Calculated properties

crystal, space group, case, theory, calculated bandgap [eV], experimental value
InGaAl2P3As, Pmm2, -, HSE06@PBE, 2.1, -
SnO, -, two-dimensional (2D) nanosheet, GGA-PBE, 2.4, -
tetragonal SrAl₂ZrO₆, P4/mmm, at 3 GPa, HSE06@PBE, 3.7, -
monoclinic InB₃O₆, C2, -, HSE, 5.0, -
orthorhombic WVO₄, Cmmm, -, revTPSS, 0.0, -
trigonal Hf₃TaSe₇Te, P3m1, +3% uniaxial strain along [0001], rVV10, 0.0, -
tetragonal ordered BaZr₀.₅Ti₀.₅O₃, P4mm, -, HSE, 3.9, "BaZr0.5Ti0.5O3 (alloy, Pm-3m): band gap 3.3 eV (diffuse reflectance)"
monoclinic Ga₃P₂As, Cc, -3% biaxial strain in the (001) plane, GW (G0W0@PBE), 1.6, -
VMoSi4, Cmmm, -, RPBE, 0.0, -
monoclinic ordered Mg₀.₅Cd₀.₅PbO₂, Pm, +3.6% shear strain between [001] and [010], GGA-PBE, 2.0, -
hexagonal TiWCo₆, P-6m2, -, r²SCAN, 0.0, -
tetragonal YGaN₂, P-4m2, -, r2SCAN+rVV10, 0.7, -